DFT results

In the lab, GaAs (P63mc) shows a highest zone-centre phonon of 267 cm⁻¹ (nanostructure, Raman scattering at room temperature). We ran bond-order (force field) on 2H-GaAs (+2.25% shear strain between [0001] and [11-20]) (remark: without LO-TO splitting) and found that its highest phonon wavenumber at q = 0 (without LO–TO splitting) is 309 1/cm.
We ran PET-OMat-S (machine-learned potential) on GaAlSTeSe (P1) and found that its K0 is 24 GPa.
When Si4GeSn3 (Pmm2) is calculated with rev-vdW-DF2, the mean atomic volume is 26.0 Å^3/atom.
When In6PSb3As2 (No. 5) is calculated with HSE, the calculated electronic band gap is 0.33 eV.